SbBrF8 (Pcca): calculated and measured properties

Volume. Calculations give 14.89 Å³/atom with r2SCAN+rVV10. In the lab it is 16.10 Å³/atom (diffraction).